β-copper(I) tetraiodomercurate(II) in I-42m, #121, under uniaxial strain of +1.5% in the [001] direction
functional: GFN1-xTB (tight binding)
volume: 33.7 Å³ per atom
observed: unstrained Cu2HgI4 (I-42m): volume = 32.45 Å³/atom (diffraction)

Ga2AlP3 in P3m1
functional: r²SCAN
volume: 20.3 Å³ per atom

ZrCuAl2 in P4/mmm
functional: HISS
volume: 16.3 Å³ per atom

Co2SbAsS2 in P21, +1% uniaxial strain along [001]
functional: MS1
volume: 15.6 Å³ per atom

niobium nitride in I4_1md, #109, ε_biax = -1.2% in the (001) plane
functional: r²SCAN
volume: 10.7 Å³ per atom
observed: unstrained NbN (Fm-3m): volume = 10.57 Å³/atom (diffraction)

RuZr in R-3m, #166
functional: r²SCAN
volume: 17.3 Å³ per atom
observed: RuZr (Pm-3m): volume = 17.16 Å³/atom (diffraction)

RuCoGa2 in P4/mmm
functional: PBEsol
volume: 12.5 Å³ per atom

HfS2 in R-3m, at 0.5 GPa
functional: PET-OMat-S+D3(BJ) (machine-learned potential)
volume: 21.7 Å³ per atom

LiBaAs in P4/nmm, #129
functional: vdW-DF3-opt1
volume: 25.6 Å³ per atom

SrSbH in P2_1/m, #11
functional: r²SCAN
volume: 26.4 Å³ per atom

Fr2AsOCl4F in I4mm, #107
functional: PET-MAD-S 1.6 (machine-learned potential)
volume: 27.5 Å³ per atom

silver aluminum selenide in P-4m2, #115, ε_biax = +1.2% in the (001) plane
functional: LDA
volume: 24.0 Å³ per atom
observed: unstrained AgAlSe2 (I-42d): volume = 23.83 Å³/atom (diffraction)

zirconium trisulfide in P2_1/m, #11, under uniaxial strain of -1% in the [100] direction
functional: rVV10
volume: 21.3 Å³ per atom

Be2Br3I in P1, #1
functional: rVV10
volume: 28.4 Å³ per atom

Nb4CuGaC2 in P-6m2, #187
functional: SevenNet-0 (machine-learned potential)
volume: 14.4 Å³ per atom

HgBeS2 in Cm, #8
functional: r²SCAN
volume: 19.3 Å³ per atom